Computed values

Task: estimate the DFT (r2SCAN) result for copper niobium oxide (Cu3Nb2O8) (No. 2) (remark: not the ground state; without LO-TO splitting).
Answer: highest-frequency Γ mode without LO–TO splitting 796 cm-1
In the lab, it shows a highest zone-centre phonon of 886 cm⁻¹ (powder, 295 K, Raman).

Q: What does DFT (LDA) give for CaSn3Se4 (Pm-3m)?
A: The GH is 30.32 GPa, the Hill-averaged Young's modulus is 78.07 GPa, the maximum zone-centre vibrational frequency of the computational cell is 182.8 cm-1, the Poisson's ratio from the Hill-averaged bulk and shear moduli is 0.287, the polycrystalline longitudinal sound velocity is 4.186 km/s and the isotropic aggregate VS is 2.287 km/s.

Q: What does vdW-DF-C09 give for lanthanum aluminum sulfide (LaAlS2) (No. 11) (remark: doubtful)?
A: The directionally averaged hole effective mass (harmonic mean) is 0.804 m_0.

Q: What does DFT (r2SCAN) give for TaPd2 (Immm) (-0.75% biaxial strain in the (100) plane)?
A: The unit cell dimension a is 2.902 Å, the cell parameter along the b axis is 3.812 Å, the c is 8.381 Å, the calculated density is 14.11 g cm⁻³, the mean nearest-neighbor separation is 2.767 Å and the minimum distance from Ta to its nearest neighbors is 2.767 Å.
In experiments on TaPd2 (Immm), a = 2.896, b = 3.79, c = 8.397 Å (diffraction, on the paper's own axes).

Task: estimate the DFT (r2SCAN) result for the Rh-Pt-Al compound RhPtAl2 (No. 65).
Answer: calculated density 10.57 g cm⁻³, mean nearest-neighbor separation 2.628 Å, unit cell dimension a 5.746 Å, cell parameter along the b axis 6.583 Å, c 2.922 Å and average nearest-neighbor distance at the 12-coordinate Rh site 2.718 Å

Q: What does HSE06+D3(BJ) give for indium telluride (InTe) (No. 187)?
A: The calculated minimum direct band gap is 0.984 eV.
Measurements on InTe (I4/mcm) find a band gap of 0.22 eV (polycrystal, optical absorption).

Q: What does PET-OMAD-S (machine-learned potential) give for copper indium gallium sulfide (Cu2InGaS4) (No. 82)?
A: The K0 is 77 GPa.

Task: estimate the PET-MAD-S 1.6+D3(BJ) (machine-learned potential) result for magnesium thorium bromide (MgThBr6) (No. 12).
Answer: GH 10.72 GPa, Hill-averaged Young's modulus 26.28 GPa and Poisson's ratio from the Hill-averaged bulk and shear moduli 0.226

Q: What does PET-OMAD-S (machine-learned potential) give for ZrTaGa (Imma)?
A: The ΔEf is -0.32 eV/atom.

Q: What does DFT-PBEsol give for barium copper silver oxide (Ba2CuAg3O4) (No. 12)?
A: The K0 is 69 GPa.

Q: What does hybrid DFT (HSE06) give for potassium rubidium sulfide (KRbS) (No. 131)?
A: The calculated minimum direct band gap is 3.066 eV.

Task: estimate the PET-OMat-S (machine-learned potential) result for La2CuPS5 (No. 46) (remark: without LO-TO splitting).
Answer: highest-frequency Γ mode without LO–TO splitting 457 cm-1

Task: estimate the PET-OMat-S (machine-learned potential) result for indium gallium antimonide (InGa3Sb4) (No. 25).
Answer: Debye temperature (elastic) 222.9 K

Task: estimate the DFT-PBEsol result for gadolinium copper manganese germanide (GdCuMnGe2) (No. 119) (biaxial ε∥ = -3.6%, (100) plane).
Answer: net magnetization 2.01 μ_B/atom

Task: estimate the DFT (r2SCAN) result for Ru2RhNi (P2/m).
Answer: ΔEf 0.16 eV/atom

Q: What does PET-MAD-S 1.6 (machine-learned potential) give for gallium aluminum antimonide (GaAl4Sb5) (No. 82)?
A: The volume is 29.4 Å^3/atom.

Q: What does DFT (LDA) give for lithium thallium titanium fluoride (LiTlTiF6) (No. 149) (remark: doubtful)?
A: The me* is 7.71 m_0.

Q: What does hybrid DFT (HSE06) give for PbZn4S3Se2 (No. 12)?
A: The calculated band gap is 0.66 eV.

Task: estimate the DFT (r2SCAN) result for the Y-Ir-Al compound YIr2Al3 (No. 191).
Answer: ΔEf -0.91 eV/atom

Q: What does DFT (LDA) give for cadmium tin oxide (Cd2SnO4) (No. 12)?
A: The volume is 13.0 Å^3/atom.
Experimentally, Cd2SnO4 (Pbam) has a volume of 12.51 Å³/atom (diffraction).

Task: estimate the DFT-PBEsol result for BaSrCa2P2O (No. 107).
Answer: K0 57 GPa

Task: estimate the PET-OMat-S (machine-learned potential) result for Mg2Hg2Zn3Te7 (R3m).
Answer: GH 15.21 GPa, Hill-averaged Young's modulus 40.07 GPa, second-order elastic constant C11 59.83 GPa, second-order elastic constant C12 25.94 GPa, second-order elastic constant C13 22.97 GPa and second-order elastic constant C33 65.99 GPa

Task: estimate the MACE-MPA-0 (machine-learned potential) result for strontium lead telluride (Sr4PbTe5) (No. 87).
Answer: ΔEf -1.50 eV/atom

Q: What does optB88-vdW give for scandium copper selenide (ScCuSe2) (No. 113)?
A: The volume is 20.4 Å^3/atom.